First-principles data

We ran r²SCAN+D3(BJ)-ATM+SOC on InCuPdHf in F-43m, No. 216 (ε_biax = +3% in the (110) plane) and found that its cell volume per atom is 17 Å³/atom.
When InB3N2Sb2 in P-4m2, No. 115 is calculated with r²SCAN+SOC, the cell volume per atom is 14 Å³/atom.
We ran r²SCAN+rVV10 on WMn3B8 in Fmmm, No. 69 and found that its cell volume per atom is 8 Å³/atom.
We ran r²SCAN+D3(BJ)-ATM on ordered Zn0.75Cd0.25S in P6_3mc, No. 186 and found that its cell volume per atom is 21 Å³/atom.
When Ta2BiInO8 in P-1, No. 2 (ε_biax = -0.8% in the (001) plane) is calculated with DFT-r2SCAN, the cell volume per atom is 13 Å³/atom.
When Sr4As2HBr in R-3m, No. 166 is calculated with DFT-r2SCAN, the cell volume per atom is 30 Å³/atom.
When Sc4SbTe4 in C2/m, No. 12 (-3% uniaxial strain parallel to [001]) is calculated with DFT-PBEsol, the cell volume per atom is 26 Å³/atom.
We ran DFT-r2SCAN on Ga3AlN3As in Pm and found that its cell volume per atom is 14 Å³/atom.
We ran HISS on RuCoSrGe2 in I-4m2, No. 119 and found that its cell volume per atom is 18 Å³/atom.
We ran rVV10 on ordered Mo0.75W0.25Te2 in P-6m2, No. 187 and found that its cell volume per atom is 29 Å³/atom.
In the lab, KO (Cmce) shows a volume of 19.10 Å³/atom (diffraction). When KO in P-62m, No. 189 is calculated with DFT-r2SCAN, the cell volume per atom is 18 Å³/atom.
When AgBS2 in P2_1, No. 4 is calculated with DFT (LDA), the cell volume per atom is 17 Å³/atom.